Task: estimate the vdW-DF2 result for C15 ZrV₂.
Answer: longitudinal wave velocity v_l 4.78 km s⁻¹, shear wave velocity 1.13 km s⁻¹ and Debye temperature (Θ_D) 147 K
In the lab, ZrV2 (Fd-3m) shows a Debye temperature of 219 K (Laves phase, calorimetric).

Task: estimate the PBEsol result for Eu (Im3̄m).
Answer: longitudinal wave velocity v_l 2.09 km s⁻¹, shear wave velocity 1.20 km s⁻¹ and Debye temperature (Θ_D) 110 K
When Eu (bcc, Im-3m) is measured, the Debye temperature is 127 K (0 K).

Q: What does vdW-DF-cx give for alpha-Y?
A: The longitudinal wave velocity v_l is 3.94 km s⁻¹, the shear wave velocity is 2.22 km s⁻¹ and the Debye temperature (Θ_D) is 232 K.
In the lab, it shows a longitudinal speed of sound of 4.3 km/s, a transverse speed of sound of 2420 m/s, or 2.42 km/s (α) and a Debye temperature of 245 K (hcp, from elastic constants).

Q: What does PBEsol give for A15 Nb₃Sn?
A: The longitudinal wave velocity v_l is 5.00 km s⁻¹, the shear wave velocity is 2.00 km s⁻¹ and the Debye temperature (Θ_D) is 257 K.
When it is measured, the Debye temperature is 228 K (A15, calorimetric, specific heat).